In experiments on Li2H6PtO6 (P-3), a = 5.341 Å.
Task: estimate the HSE06+D3 result for Li2H6PtO6 (#147).
Answer: cell length a 5.311 Å, unit cell dimension c 4.464 Å, density 4.735 g cm⁻³, average nearest-neighbor distance ⟨d_NN⟩ 1.181 Å, min. H–1NN distance 0.973 Å and distance from hydrogen to the furthest atom in its first coordination sphere 0.973 Å

Q: What does LAK give for Sc3HfSn2C2 (P3m1)?
A: The density of electronic states g(E) within roughly 0.2 eV on either side of the Fermi level is 0.321 states/eV per atom.

Q: What does HSE06 give for BaZnSi3 (#119) (with the lattice vectors of BaZnAl3)?
A: The computed bandgap energy is 0.0 eV.

Measurements on unstrained PbS0.5Se0.5 (alloy, Fm-3m) find a band gap of 0.33 eV (300 K).
Q: What does HSE12s give for ordered PbS0.5Se0.5 (#12) ((001) in-plane biaxial strain of -3%, no out-of-plane cell relaxation)?
A: The computed bandgap energy is 0.3 eV.

Task: estimate the LDA result for Ta4Al2CN (P-3m1).
Answer: mean atomic volume 14 Å^3/atom

Task: estimate the vdW-DF-C09 result for SrCO3 (#44).
Answer: lowest zone-center optical phonon frequency (negative if imaginary) 76.21 cm-1

Q: What does PBEsol give for NaRuF6 (#148) ((0001) in-plane biaxial strain of +1%, no out-of-plane cell relaxation) (remark: doubtful: it relaxed to a cell whose proportions differ from the given one's by over 8%)?
A: The magnetic moment per atom is 0.4 Bohr magnetons per atom.

As measured, unstrained GaN (P63mc) has a = 3.18, c = 5.16 Å. As measured, unstrained GaN (hexagonal, P63mc) has a density of 6.1 g/cm³ (293 K).
Q: What does r2SCAN give for wurtzite GaN (P63mc) (+1.2% uniaxial strain along [1-100])?
A: The cell length a is 3.214 Å, the unit cell dimension c is 5.183 Å, the density is 6.043 g cm⁻³, the average nearest-neighbor distance ⟨d_NN⟩ is 1.953 Å, the min. N–1NN distance is 1.953 Å and the distance from nitrogen to the furthest atom in its first coordination sphere is 1.958 Å.